{"compound": "Sn3AsO4F3", "space_group": "R3", "method": "DD-r2SCANH", "calculated band gap [eV]": 5.87}
{"compound": "In₄Au₄BiSb₃", "space_group": "P-43m", "system": "lattice fixed to that of In₄Ni₄BiSb₃", "method": "r2SCAN-L", "calculated band gap [eV]": 0.00}
{"compound": "Hf₃S₂Se₂Te₂", "space_group": "P3m1", "system": "biaxially strained by -0.75% in the (0001) plane", "method": "LDA", "calculated band gap [eV]": 0.00}
{"compound": "CuHg₂AlTe₄", "space_group": "Cm", "method": "HSE", "calculated band gap [eV]": 0.77}
{"compound": "Al₃P₂Bi", "space_group": "P-4m2", "method": "r2SCAN0", "calculated band gap [eV]": 1.53}
{"compound": "zinc blende BP", "space_group": "F-43m", "system": "+2% axial strain in the [110] direction", "method": "GFN1-xTB (tight binding)", "calculated band gap [eV]": 1.91, "measured": "unstrained BP (F-43m): band gap 2.1 eV"}
{"compound": "InHgBi₂Sb₂", "space_group": "Pm", "method": "HSE", "calculated band gap [eV]": 0.00}
{"compound": "delta-Al3Ni2", "space_group": "P-3m1", "method": "r²SCAN", "calculated band gap [eV]": 0.00}
{"compound": "LiAlS₂", "space_group": "R-3m", "method": "LDA", "calculated band gap [eV]": 2.38}
{"compound": "CaHe2ZrF6", "space_group": "Fm-3m", "method": "MS2", "calculated band gap [eV]": 7.45}
{"compound": "NiVP₂", "space_group": "P6₃/mmc", "method": "vdW-DF2", "calculated band gap [eV]": 0.00}
{"compound": "ScPdZnSn", "space_group": "F-43m", "method": "HSE12s+SOC", "calculated band gap [eV]": 0.00}